tetragonal Mo5Si3 (I4/mcm): theory against experiment

### C44
| source | value | notes |
|---|---|---|
| r²SCAN | 114 GPa | calculated |
| expt. | 110 GPa | single crystal |

### C33
| source | value | notes |
|---|---|---|
| r²SCAN | 423 GPa | calculated |
| expt. | 390 GPa | single crystal |

### Shear modulus
| source | value | notes |
|---|---|---|
| PBEsol | 130 GPa | calculated |
| r²SCAN+rVV10 | 134 GPa | calculated |
| r²SCAN | 131 GPa | calculated |
| expt. | 126 GPa | single crystal, average of single-crystal elastic constants |

### C13
| source | value | notes |
|---|---|---|
| r²SCAN | 152 GPa | calculated |
| expt. | 140 GPa | single crystal |

### C66
| source | value | notes |
|---|---|---|
| r²SCAN | 147 GPa | calculated |
| expt. | 140 GPa | single crystal |

### Band gap
| source | value | notes |
|---|---|---|
| AM05 | 0.00 eV | calculated |
| vdW-DF2 | 0.00 eV | calculated |
| LDA | 0.00 eV | calculated |
| r²SCAN | 0.00 eV | calculated |
| HSE06 | 0.00 eV | calculated |
| r²SCAN+rVV10 | 0.00 eV | calculated |
| MGGAC | 0.00 eV | calculated |
| PBE | 0.00 eV | calculated |
| SCAN | 0.00 eV | calculated |
| PBEsol | 0.00 eV | calculated |
| optB88-vdW | 0.00 eV | calculated |
| expt. | 0 eV | metallic, no gap |